Simulation summary

Compound & Space group & Case & Method & Remark & Result & observed \\
\hline
Sr2CuCrO3S & P4/nmm & (100) surface, 3.9 Å film & PBEsol+DMFT & - & maximum long-time d-shell magnetic moment in the paramagnetic phase 2.886 Bohr magnetons; max. d-shell μ_inst 3.028 Bohr magnetons & - \\
TiCu₂ & Fd3̄m, #227 & Mn_Cu, 1 in 16 & PBEsol+DMFT & - & maximum long-time d-shell magnetic moment in the paramagnetic phase 2.116 Bohr magnetons; max. d-shell μ_inst 2.855 Bohr magnetons & - \\
La3YSi4 & Amm2 & - & DFT-PBEsol & - & longitudinal wave speed cL in a polycrystal 5.180 km s⁻¹; vt (polycrystal) 3.084 km s⁻¹; Debye temperature ΘD from the average sound velocity 352.9 K & - \\
NaAg₂PS₄ & I4̄2m, #121 & As_P, 1 in 4 & DFT-HSE06 & - & calculated width of the largest electronic gap close to EF 2.418 eV; calculated ε(lowest unoccupied) − ε(highest occupied) 2.418 eV & - \\
CoPt₃Ni₃(112̄0) surface & R3m, #160 & 4.0 Å film & DFT-PBEsol & - & D(E) averaged from about 0.2 eV below to about 0.2 eV above EF 1.547 states/eV per atom; electron spin polarization in an energy window around EF -66.80 %; largest atomic spin magnetic moment 2.081 Bohr magnetons & - \\
AgAl7 & P4/mmm & neutral Al interstitial, 32-atom cell, Al-rich & DFT-PBEsol & doubtful & E_form 2.2 eV & - \\
GaAlAs2 & P3m1 & - & DFT-r2SCAN & - & lattice parameter a 4.000 angstrom; unit cell dimension c 19.76 angstrom & - \\
MgCd₄S₅ & Cm, #8 & P_S (site 2 of 5), 1 in 15 & DFT-r2SCAN & doubtful & total spin magnetic moment of the cell 1 Bohr magnetons & - \\
Co₃NiCu₄ & Amm2, #38 & neutral V_Cu (next to 4 Co, 6 Cu and 2 Ni), 32-atom cell, from the pure elements & DFT-PBEsol & - & E_form 1.5 eV & - \\
Cu & R-3m & - & DFT-r2SCAN & - & calculated E_gap 0.0 eV & Cu (Fm-3m): band gap 0 eV (a metal, no gap) \\
Ni₅O₈ & C2/m, #12 & - & PBEsol+SOC & not the ground state & D(E) averaged from about 0.4 eV below to about 0.4 eV above EF 0.400 states/eV per atom; largest atomic spin magnetic moment 1.312 Bohr magnetons; maximum absolute local orbital moment 0.136 Bohr magnetons & - \\
CoPd₃Ni₄ & C2/m, #12 & - & DFT-r2SCAN & - & D(E) averaged from about 0.4 eV below to about 0.4 eV above EF 1.029 states/eV per atom; electron spin polarization in an energy window around EF -71.77 %; largest atomic spin magnetic moment 2.192 Bohr magnetons & - \\
WCo₃Ni₄ & I4/mmm, #139 & - & DFT-r2SCAN & - & D(E) averaged from about 0.4 eV below to about 0.4 eV above EF 0.793 states/eV per atom; electron spin polarization in an energy window around EF -42.58 %; largest atomic spin magnetic moment 2.079 Bohr magnetons & - \\
Ba₂NH(112̄0) surface & P3̄m1, #164 & 7.7 Å film & WC & - & IP 1.6 eV & - \\
Y4Zr2As5P & Cm & - & MACE-MPA-0 (machine-learned potential) & - & Debye temperature ΘD from the average sound velocity 375.5 K & - \\
Sr₂FeNbO₆ & P2₁/c, #14 & neutral V_O (site 3 of 3), 40-atom cell, from the pure elements & r2SCAN+rVV10 & not the ground state & E_form 4.7 eV & - \\
NiCu₃(110) surface & P4/mmm, #123 & 5.3 Å film & DFT-HSE06 & doubtful: it includes the strain energy of another functional's geometry & E_surf 1.6 J/m2 & - \\
Cu₄Ga₃AlO₈ & P2/m, #10 & Ag_Cu (site 1 of 2), 1 in 8 & HISS & - & calculated width of the largest electronic gap close to EF 3.536 eV; calculated ε(lowest unoccupied) − ε(highest occupied) 3.536 eV & - \\
ZnHfN₂ & P3m1, #156 & - & r2SCAN+rVV10 & - & calculated width of the largest electronic gap close to EF 2.663 eV; calculated ε(lowest unoccupied) − ε(highest occupied) 2.663 eV & - \\
Mg₅Zn₃O₈ & P2/m, #10 & Ag_Mg (site 3 of 3), 1 in 10 & DFT (LDA) & doubtful: it includes the strain energy of another functional's geometry & substitution energy E_sub 6.8 eV & - \\
In₂GaAl₃Sb₆ & P1, #1 & neutral V_Sb (site 3 of 3), 36-atom cell & DFT (LDA) & - & calculated ε(lowest unoccupied) − ε(highest occupied) 0.000 eV & - \\
cubic Sc₂O₃ & - & - & HSE12s & - & calculated width of the largest electronic gap close to EF 6.172 eV; calculated ε(lowest unoccupied) − ε(highest occupied) 6.172 eV & band gap 6.3 eV \\
Zr4GaN3 & P63/mmc & neutral Ga vacancy, 48-atom cell & DFT-PBEsol & - & D(E) averaged from about 0.4 eV below to about 0.4 eV above EF 0.331 states/eV per atom & - \\
Ti₃Nb₃Ge₂Si & P6̄2m, #189 & - & MS-B86bl & - & D(E) averaged from about 0.2 eV below to about 0.2 eV above EF 0.723 states/eV per atom & - \\